Cs₂RhCl₅ (space group P4/mmm, no. 123)
functional: revTPSS
remark: doubtful: it includes the strain energy of another functional's geometry
formation energy: -1.35 eV/atom

MnFe$_{2}$Co (space group I4/mmm)
functional: HSE06
remark: doubtful: it relaxed to a cell whose proportions differ from the given one's by over 8%
formation energy: 0.00 eV/atom

CuPtNiGa (space group P4/nmm)
functional: PBEsol
formation energy: -0.29 eV/atom

TaWS2Se2 (space group P-3m1)
functional: r²SCAN+D3(BJ)-ATM
formation energy: -0.94 eV/atom

Ba$_{6}$MgAu (space group I4/mmm)
functional: r²SCAN+SOC
formation energy: -0.16 eV/atom

Ti$_{2}$N$_{2}$O (space group P$\bar{3}$m1)
functional: MACE-MPA-0 (machine-learned potential)
formation energy: -1.77 eV/atom

CoPt$_{4}$Fe$_{3}$ (space group I4/mmm)
functional: HSE06
remark: not the ground state; doubtful: it includes the strain energy of another functional's geometry
formation energy: -0.51 eV/atom

YCu (space group Cmcm)
functional: PET-OMat-S (machine-learned potential)
formation energy: -0.27 eV/atom
experiment: YCu (Pm-3m): formation enthalpy -39 kJ/mol